DFT results

* calcium disilicide (space group No. 212): MACE-MPA-0 (machine-learned potential) volume 21.4 Å³/atom; vs measured: CaSi2 (P-3m1): volume 22.25 Å³/atom (diffraction)
* Si3C2Ge (space group Cm): HSE06 volume 13.9 Å³/atom
* Y2Ni2Cu (space group No. 71): r²SCAN volume 17.8 Å³/atom
* Al4SiGe3P4 (space group No. 8): r²SCAN volume 21.2 Å³/atom
* B2 rhodium aluminide (space group No. 221), -1% [110] uniaxial strain: PET-OMat-S (machine-learned potential) volume 13.5 Å³/atom
* Ti2Zn2NiCuAl2 (space group P-4m2): r²SCAN volume 13.7 Å³/atom
* fluorite-type cobalt disilicide (space group No. 225), -3% [111] uniaxial strain: LDA volume 12.1 Å³/atom; vs measured: unstrained CoSi2 (Fm-3m): volume 12.87 Å³/atom (diffraction)
* GeSi5 (space group No. 156): PET-OMAD-S (machine-learned potential) volume 20.4 Å³/atom
* InAl2PAs2 (space group No. 119), -1% [110] uniaxial strain: PET-MAD-S 1.6 (machine-learned potential) volume 23.7 Å³/atom
* Cd4SeO3 (space group No. 215): vdW-DF-cx volume 18.6 Å³/atom
* Cs2K2Mg4SbP3 (space group No. 107): HSE06 volume 29.6 Å³/atom
* Tl6WO12 (space group No. 148): PET-OMAD-S (machine-learned potential) volume 13.6 Å³/atom